Within DFT-r2SCAN, SnGeSe4 [C2] is found to have a mean electronic relative permittivity of 6.405 and a long-wavelength refractive index (mean over directions) of 2.531.
AgCu<sub>5</sub> [#123] (at 20 GPa) was studied in DFT-HSE06, where its calculated band gap equals 0.00 eV.
InAlO<sub>3</sub> [#161] was studied in DFT-r2SCAN, where its bulk modulus equals 190 GPa.
Within DFT (LDA), Cu<sub>2</sub>HgZrSe<sub>2</sub>Te<sub>2</sub> [#42] is found to have a volume of 25.7 Å³/atom.
4Hb-TaS<sub>2</sub> [#194] (-2.25% (11-20) biaxial strain) was studied in r2SCAN+D3(BJ) (remark: without LO-TO splitting), where its top optical phonon equals 407 cm-1. In the lab, unstrained TaS2 (2H, P63/mmc) shows a highest zone-centre phonon of 404 cm⁻¹ (single crystal, 300 K, Raman spectroscopy).
CaMg<sub>2</sub>Cd<sub>2</sub> [#139] was studied in DFT-r2SCAN, where its density equals 4.067 g/cm³, its mean distance to the nearest neighbour equals 2.954 Å, its lattice constant a equals 4.413 Å, its lattice constant c equals 13.14 Å and its mean distance from the Cd site to its first shell of neighbours equals 2.763 Å.
C15 TaV<sub>2</sub> (+1.6% (111) biaxial strain) was studied in DFT-r2SCAN, where its volume equals 15.1 Å³/atom. Experiment gives unstrained TaV2 (Fd-3m) a volume of 15.29 Å³/atom (diffraction).
Within PBEsol+SOC, Mn<sub>3</sub>Pb [#194] is found to have a density of states within about 0.2 eV of the Fermi level of 1.040 states/eV per atom, a largest spin moment on one atom of 3.538 μB and a largest orbital moment on one atom, in size of 0.020 μB.
Within DFT-r2SCAN, Ta3Sn [P4/mmm] is found to have a volume of 18.5 Å³/atom. When Ta3Sn (Pm-3n) is measured, the volume is 18.36 Å³/atom (diffraction).
Within LDA (VWN), Hg<sub>4</sub>LaCd [#123] (in the Mg<sub>4</sub>LaCd lattice) is found to have a calculated band gap of 0.00 eV.
Within HISS, ZnAl<sub>4</sub>Sb<sub>4</sub>S [#160] is found to have a calculated band gap of 1.38 eV.
Ba<sub>2</sub>LaNbO<sub>6</sub> [#148] (+0.8% (0001) biaxial strain) was studied in WC, where its calculated band gap equals 3.19 eV.
Within r2SCAN+D3(BJ), BiS2 [P21] is found to have a calculated band gap of 1.19 eV. In experiments on BiS2 (monoclinic high-pressure phase, C2/m), the band gap is 1.1 eV (powder, UV-Vis-NIR spectroscopy).
CaAlLaGa [#216] was studied in PET-OMat-S (machine-learned potential), where its lowest optical phonon at the zone centre (negative if imaginary) equals 108.4 cm⁻¹.
Within DFT-r2SCAN, Y<sub>2</sub>Pt<sub>2</sub>Te [#187] (in the Y<sub>2</sub>Ni<sub>2</sub>Te lattice) is found to have a mean distance to the nearest neighbour of 2.758 Å and a mean distance from the Pt site to its 3 nearest neighbours of 2.324 Å.
Cu<sub>2</sub>In [#63] (+1.5% (001) biaxial strain, out-of-plane dimension fixed) was studied in DFT-r2SCAN, where its density of states within about 0.2 eV of the Fermi level equals 0.271 states/eV per atom, its energy relative to the unstrained cell equals 3.531 meV/atom and its mean in-plane stress, positive in tension equals 2.393 GPa.
SeICl [P1] was studied in GW (G0W0@HSE06), where its calculated smallest direct gap equals 2.741 eV.
Within DFT-PBEsol, ordered AgAlSe<sub>1.5</sub>S<sub>0.5</sub> [#5] is found to have an elastic Debye temperature of 227.3 K.
Within DFT-HSE06, cubic NbC (sheared by +5.4% between the [110] and [001] axes) is found to have a density of states within about 0.2 eV of the Fermi level of 0.289 states/eV per atom, a mean Fermi velocity of 9.985 10⁵ m/s, an energy relative to the unstrained cell of 20.12 meV/atom and a shear stress of 10.22 GPa.
Within SevenNet-0 (machine-learned potential), Ca<sub>3</sub>AsFBr<sub>2</sub> [#123] is found to have a volume of 27.8 Å³/atom.
Within DFT-r2SCAN, Ca<sub>2</sub>SnTe<sub>3</sub> [#71] (uniaxial [010] strain of -1%) (remark: without LO-TO splitting) is found to have a top optical phonon of 177 cm-1.
Hf2Zr4B3C [C2] was studied in TM, where its calculated band gap equals 0.00 eV.
BaYCu<sub>2</sub>Ge<sub>2</sub> [#164] was studied in DFT-HSE06, where its calculated band gap equals 0.00 eV.
Within mBJ, NaZnAsO<sub>4</sub> [#82] (uniaxial [100] strain of -2%) is found to have a calculated smallest direct gap of 5.915 eV.